DFT results

Calculations on an AlBNAs(11-20) slab (R3m, rhombohedral) (d_slab = 8.1 Å) with DFT (LDA) yield an IP of 5.03 eV.
With SCAN, we obtain for PtCu (P4/mmm, tetragonal) (remark: doubtful: the cell and its end members may not have kept one structure) an enthalpy of mixing ΔH_mix with respect to pure Fm-3m platinum and Fm-3m copper of -177.3 meV per atom.
With DFT (LDA), we obtain for Vac_Si× (site 2 of 7) in SnSi11 (R3, rhombohedral) (supercell size: 24 atoms) a calculated HOMO-LUMO energy gap ΔEHL of 0.000 eV.
Calculations on the (010) surface of NaCdSb (Pnma) (11.8 Å film) with MACE-MPA-0 (machine-learned potential) yield a surface energy σ of 0.40 J m-2.
Calculations on Sc substituting for Ti in TiSi5C6 (P3m1) (1 in 4) with DFT-PBE yield a lattice parameter a of 3.143 Å, a unit cell dimension c of 15.58 Å, an average distance from the dopant site to its 4 nearest neighbors of 2.129 Å and a relative variation of the volume per atom of 0.923 %.
Calculations on a Sn3Y(111) slab (Pm-3m, cubic) (d_slab = 10.6 Å) with DFT (LDA) yield a work function Φ of 4.11 eV.
Calculations on an orthorhombic CV2(010) slab (d_slab = 8.5 Å) with DFT (LDA) yield a work function Φ of 3.89 eV.
With MACE-MPA-0 (machine-learned potential), we obtain for Vac_O× (site 3 of 3) in silicon dioxide (Ima2, orthorhombic) (in the oxygen-rich limit, using a cell of 36 atoms) a defect formation enthalpy ΔHf of 5.80 eV.
With optB86b-vdW, we obtain for orthorhombic calcium bromide a calculated VBM–CBM gap of 4.55 eV.
With PBE+D3(BJ), we obtain for a lithia(110) slab (Fm-3m, cubic) (d_slab = 11.5 Å) a calculated VBM–CBM gap of 3.79 eV. When bulk Li2O (Fm-3m) is measured, the band gap is 8.0 eV.
With rVV10, we obtain for Br_Te (site 4 of 4) in SnGe4STe4 (Cm, monoclinic) (on 1 of 12 sublattice sites) a substitution energy of -0.08 eV.
With optB88-vdW, we obtain for SnVS4 (P2/m, monoclinic) a density of states within about 0.2 eV of the Fermi energy of 0.464 states/eV per atom, a spin polarisation in the vicinity of the Fermi level of 56.61 % and a highest spin magnetic moment among all atomic sites of 0.769 μB.